DFT results

As measured, Sb (R-3m) has a work function of 4.7 eV. WC predicts that the (11-20) surface of rhombohedral Sb (R-3m) (8.8 Å film) has a work function φ of 4.4 eV.
r²SCAN predicts that a slab model of the (101̄0) surface of titanium monosulfide (~8 Å thick, outermost S replaced by Te) has a work function φ of 4.0 eV.
r²SCAN gives NiAl₅(100) surface (#12) (20.0 Å thin film) a work function φ of 4.1 eV.
Measurements on Sn (I41/amd) find a work function of 4.42 eV. RPBE predicts that a (110)-oriented surface of white tin (tin) (16.5 Å thin film) has a work function φ of 4.1 eV.